Simulation summary

We ran DFT (LDA) on SnSi2 (I-4m2) (biaxially strained by -0.8% in the (110) plane) (remark: without LO-TO splitting) and found that its highest zone-center phonon frequency is 450 cm-1.

We ran DFT (LDA) on ordered Cd0.5Zn0.5S0.75Se0.25 (Pmm2) and found that its mean electron effective mass is 0.12 m_e.

We ran PBE+D3(BJ) on WSnS3Se (P3m1) and found that its lattice constant a is 3.398 Å, its lattice constant c is 12.09 Å, its density is 6.559 g/cm³ and its mean distance to the nearest neighbour is 2.525 Å.

When ordered W0.25Mo0.75S2 (Imm2) (biaxially strained by -1% in the (010) plane) is calculated with GFN1-xTB (tight binding) (remark: doubtful: it relaxed to a cell whose proportions differ from the given one's by over 8%), the mean electron effective mass is 0.88 m_e.

We ran MS2 on RuGe (Pm-3m) (uniaxially strained by +2.4% along [001], zero transverse strain) and found that its theoretical band gap is 0.0 eV. As measured, unstrained RuGe (B20 cubic, P213) has a band gap of 0.15 eV (ceramic, electrical resistivity).

We ran DFT-PBE on anatase TiO2 (I41/amd) (at 6 GPa) and found that its volume is 11 Å³/atom. In experiments on TiO2 (I41/amd) at ambient pressure, the volume is 11.35 Å³/atom (298 K, diffraction).

We ran DFT (r2SCAN) on ordered PbHf0.5Zr0.5O3 (P4/mmm) (at the lattice parameters of Ba2HfZrO6) and found that its theoretical smallest direct gap is 2.786 eV.

We ran SevenNet-0 (machine-learned potential) on CoCs3Br5 (I4/mcm) (biaxially strained by +1% in the (001) plane) and found that its energy relative to the unstrained cell is 0.367 meV/atom and its mean in-plane stress, positive in tension is 0.144 GPa.